Calculated properties

CrCePO in P4/nmm by DFT-r2SCAN -> PDOS(E<sub>F</sub>) of cerium 5d orbitals per eV per atom of Ce 0.11, PDOS(E<sub>F</sub>) of cerium 4f orbitals per eV per atom of Ce 1.93, PDOS(E<sub>F</sub>) of chromium 3d orbitals per eV per atom of Cr 0.61, PDOS(E<sub>F</sub>) of phosphorus 3p orbitals per eV per atom of P 0.18, PDOS(E<sub>F</sub>) of oxygen 2p orbitals per eV per atom of O 0.028
HfNp<sub>3</sub>Rb<sub>4</sub>S<sub>8</sub> in R-3m by r2SCAN+rVV10 -> calculated band gap 0.0 eV
AcCN<sub>2</sub>F in Cmcm by DFT-HSE06 -> calculated band gap 4.4 eV
SnRuCo<sub>2</sub>Sc<sub>4</sub> in R-3m by DFT-r2SCAN -> electric field gradient V<sub>zz</sub> at Co -0.49 ×10²¹ V/m², Co quadrupolar asymmetry parameter η<sub>Q</sub> 0.00, magnitude of e²qQ/h at the Co site 4.98 MHz, highest zero-field quadrupole resonance frequency of the Co nuclei 1.07 MHz, electric field gradient V<sub>zz</sub> at Ru 5.44 ×10²¹ V/m², Ru quadrupolar asymmetry parameter η<sub>Q</sub> 0.00
Cu<sub>2</sub>ErDyO<sub>2</sub>Se<sub>2</sub> in P4mm by DFT-r2SCAN -> distance between the nearest erbium and oxygen atoms 2.21 Å, distance between the nearest dysprosium and oxygen atoms 2.23 Å, distance between the nearest copper and selenium atoms 2.50 Å
Pt<sub>8</sub>CoCr<sub>2</sub> in C2/m by DFT-r2SCAN -> distance between the nearest chromium and platinum atoms 2.67 Å, distance between the nearest cobalt and platinum atoms 2.70 Å
AlTa<sub>4</sub>SiC<sub>2</sub> in P-6m2 by DFT-r2SCAN -> average Bader charge of Ta 1.25 e, average Bader charge of Al -0.12 e, average Bader charge of Si -0.93 e, average Bader charge of C -1.97 e
WTl<sub>2</sub>RbF<sub>6</sub> in C2/m by DFT-HSE06 -> largest unsigned sphere-projected magnetic moment among tungsten sites 1.49 Bohr magnetons
Rb2HgPdCl6 in I4/mmm by r2SCAN+rVV10 -> ab-plane hole mass 1.7 m0, c-axis hole effective mass 0.52 m0
Ti3Fe4P4 in Immm by DFT-r2SCAN -> PDOS(E<sub>F</sub>) of titanium 3d orbitals per eV per atom of Ti 0.73, PDOS(E<sub>F</sub>) of iron 3d orbitals per eV per atom of Fe 0.85, PDOS(E<sub>F</sub>) of phosphorus 3p orbitals per eV per atom of P 0.084
Mo<sub>2</sub>NbTa in P4/mmm by DFT-r2SCAN -> D(E<sub>F</sub>) with spin-orbit interaction 0.55 per eV per atom
TiPbO<sub>3</sub> in C2/c by r2SCAN shifted to the HSE06 gap -> long-wavelength limit of the optical refractive index n<sub>∞</sub> 2.20, optical permittivity ε<sub>opt</sub> 4.85, refractive index at 589 nm 2.29, optical anisotropy Δn in the long-wavelength limit 0.123, birefringence value (Δn) at λ = 589 nm 0.144, Abbe value 19 [lab value: TiPbO3 (P4mm): refractive index = 2.668 (ceramic, at 633 nm, 300 K, ellipsometry), electronic permittivity = 7 (300 K)]